Task: estimate the GGA-PBE result for trigonal BaMg2Bi2 [P-3m1].
Answer: theoretical band gap 0.5 eV

Q: What does HSE06@PBE give for CdZnSe2 [P3m1] (on the lattice of CdZnS2)?
A: The theoretical direct band gap is 1.890 eV.
Experiment gives unstrained CdZnSe2 (alloy, F-43m) a band gap of 2.1 eV (experimental value quoted from Adachi's 2009 compilation).

Q: What does r²SCAN give for monoclinic Sn3Si3N8 [Pm] (+1.2% (010) biaxial strain)?
A: The lattice constant a is 8.299 angstrom, the cell parameter along the b axis is 3.127 angstrom, the c is 8.318 angstrom, the mass per unit volume is 4.854 g/cm3, the mean NN distance is 1.821 angstrom and the minimum first-shell coordination distance d_min of N is 1.723 angstrom.

Task: estimate the GGA-PBE result for monoclinic HZO (HfZrO4) [P2_1/m].
Answer: E_f -3.5 eV atom⁻¹